Computed values

DFT-HSE06 run on GeAsSe (space group P2221) finished: calculated Eg (direct) = 2.30 eV
r2SCAN+U+rVV10 run on MoMnMg2O6 (space group R3) finished: calculated Eg (direct) = 1.46 eV
DFT-HSE06 run on HgBr2 (space group Cmc21) finished: calculated Eg (direct) = 3.49 eV [experiment: band gap = 3.6 eV (diffuse reflectance)]
DFT-HSE06 run on tetragonal ReTlO4 finished: calculated Eg (direct) = 3.82 eV
r2SCAN+U run on VNiCl6 (space group P-31m) finished: calculated Eg (direct) = 1.03 eV
DFT-HSE06 run on VK2AsO5 (space group Pma2) finished: calculated Eg (direct) = 1.91 eV
DFT-HSE06 run on PdCs2Br4 (space group P4/mmm) finished: calculated Eg (direct) = 2.82 eV
DFT-r2SCAN run on Ba3SrTa2O9 (space group P-3m1) finished: calculated Eg (direct) = 4.07 eV
DFT-HSE06 run on NaLiPb2F6 (space group R3) finished: calculated Eg (direct) = 5.78 eV
DFT-HSE06 run on MgLuO2F (space group P63/mmc) finished: calculated Eg (direct) = 5.22 eV, D_calc = 6.65 g/cm³, energy above the lowest-energy combination of other phases = 86 meV/atom
HSEsol run on vacancy-ordered double perovskite Rb2HfCl6 (space group Fm-3m) finished: calculated Eg (direct) = 5.42 eV, D_calc = 3.60 g/cm³, energy above the lowest-energy combination of other phases = -94 meV/atom
DFT-HSE06 run on Al3In2Li5S10 (space group C222) finished: calculated Eg (direct) = 3.94 eV
DFT-HSE06 run on TiSi5O12 (space group I222) finished: calculated Eg (direct) = 6.42 eV
r2SCAN+rVV10 run on ZnHgPo2 (space group P3221), spin-paired calculation finished: calculated Eg (direct) = 0.76 eV
r2SCAN0 run on KBF4 (space group I41/a) finished: calculated Eg (direct) = 11.79 eV, D_calc = 2.64 g/cm³ [experiment: KBF4 (Pnma): density = 2.5 g/cm³ (printed as relative density)]
DFT-r2SCAN run on TcNiCa3O6 (space group R-3c) finished: calculated Eg (direct) = 1.37 eV
DFT-PBE run on Ag2TeSe (space group P212121) finished: calculated Eg (direct) = 0.37 eV
DFT-HSE06 run on Be2SiO4 (space group Pnnm) finished: calculated Eg (direct) = 7.84 eV [experiment: Be2SiO4 (R-3): band gap = 8.5 eV (single crystal, 300 K, estimate from VUV reflection and luminescence excitation spectra)]
DFT-HSE06 run on K2NiF4-type MgK2F4 finished: calculated Eg (direct) = 9.11 eV
DFT-PBE run on Ag6K4Se5 (space group Amm2) finished: calculated Eg (direct) = 1.75 eV
DFT-HSE06 run on Al2GaInP4 (space group I-42m) finished: calculated Eg (direct) = 2.43 eV
DFT-HSE06 run on PbLaO5N (space group Cm) finished: calculated Eg (direct) = 3.43 eV
DFT-r2SCAN run on TcHgCs2Br6 (space group Fm-3m) finished: calculated Eg (direct) = 0.74 eV
DFT-HSE06 run on Pt3S2Br2 (space group Immm) finished: calculated Eg (direct) = 1.96 eV